Computed values

Ta2NbTiN4 [P3m1] by PBEsol -> density of states within about 0.4 eV of the Fermi level 0.306 states/eV per atom
Ge5Si [Imm2], (001) plane strained biaxially by -0.75% by HSE06@PBE -> calculated band gap 0.92 eV
Cd2Zn2S3Se [P3m1] by PBEsol -> volume 22.8 Å³/atom
TlAlBi2 [P4/mmm] by WC (remark: doubtful: the k-mesh, or the interpolation on it, may be too coarse) -> density of states within about 0.2 eV of the Fermi level 0.440 states/eV per atom, mean Fermi velocity 6.594 10⁵ m/s
InGaN2 [Cm], -4.5% uniaxial strain along [001] by PET-MAD-S 1.6 (machine-learned potential) -> volume 13.1 Å³/atom
Na5Cl4Br [I4/mmm] by PBEsol -> mean electron effective mass 0.37 m_e
Pt2Mo-type VNi2 [Immm], at 4.5 GPa by PET-OMAD-S (machine-learned potential) -> volume 10.8 Å³/atom; vs measured: VNi2 (Immm) at ambient pressure: volume 11.57 Å³/atom (diffraction)
FeNiC2O6 [R-3] by PET-OMat-S (machine-learned potential) (remark: not the ground state) -> shear modulus (Hill average) 55.34 GPa, Young's modulus (Hill average) 142.9 GPa, elastic constant C11 237.6 GPa, elastic constant C12 86.51 GPa, elastic constant C13 68.45 GPa, elastic constant C33 142.7 GPa
TiIn3O6 [R3] by PW91 (remark: doubtful: it includes the strain energy of another functional's geometry) -> formation energy -1.87 eV/atom
LiScBr4 [Cmmm] by PBE+D3(BJ) -> mean electronic relative permittivity 4.154, long-wavelength refractive index (mean over directions) 2.038
rock-salt PbTe [Fm-3m], uniaxially strained by +2% along [001], zero transverse strain by revPBE -> energy relative to the unstrained cell 3.876 meV/atom, uniaxial stress, positive in tension 1.651 GPa
C15 ScAl2 [Fd-3m], +1.5% uniaxial strain along [111], other dimensions held by PBEsol -> mean distance to the nearest neighbour 2.819 Å, shortest distance from Sc to its first shell of neighbours 3.123 Å, longest distance from Sc to its first shell of neighbours 3.299 Å
CaPb2 [P63/mmc], (0001) plane strained biaxially by -2% by r2SCAN -> lattice constant a 5.360 Å, lattice constant c 7.595 Å, density 7.987 g/cm³, mean distance to the nearest neighbour 3.260 Å, shortest distance from Ca to its first shell of neighbours 3.495 Å, longest distance from Ca to its first shell of neighbours 3.798 Å
Hf2ZrTaO8 [Pmm2] by PBE (remark: doubtful) -> density of states within about 0.4 eV of the Fermi level 0.295 states/eV per atom
SrLaFe2O6 [P4/mmm], (001)-layered antiferromagnetic order by PBE (remark: doubtful) -> energy relative to the ferromagnetic start 102.4 meV per Fe atom
Zr2TaNbN4 [Pmm2], biaxially strained by +2% in the (001) plane, cell otherwise fixed by LDA -> density of states within about 0.2 eV of the Fermi level 0.342 states/eV per atom
VRh2Sn [I4/mmm], (001) plane strained biaxially by +1% by SCAN -> volume 15.1 Å³/atom; vs measured: unstrained VRh2Sn (I4/mmm): volume 15.04 Å³/atom (diffraction)
ScGaN2 [P-6m2] by PBEsol -> volume 12.1 Å³/atom
Sc2YInO6 [Cm] by LDA (remark: doubtful) -> hole mass (harmonic mean over directions) 3.140 m_e
Ta4AlTe4Se4 [F-43m] by MACE-MPA-0 (machine-learned potential) -> longitudinal speed of sound in a polycrystal 3.583 km/s, transverse speed of sound in a polycrystal 1.893 km/s, elastic Debye temperature 213.4 K
rock-salt RbCl [Fm-3m], (001) plane strained biaxially by -3% by LDA -> calculated smallest direct gap 4.693 eV; vs measured: unstrained RbCl (NaCl type, Fm-3m): band gap 8.2 eV
WMoO6 [Amm2], +1.5% [010] uniaxial strain by PBE -> energy relative to the unstrained cell 0.910 meV/atom, uniaxial stress, positive in tension 1.505 GPa
ZrTiO4 [I-4m2], (001) plane strained biaxially by +1% by PBE -> energy relative to the unstrained cell 1.869 meV/atom, mean in-plane stress, positive in tension 2.462 GPa
HfZrO4 [Pc], at 8 GPa by PBE -> mean electron effective mass 1.70 m_e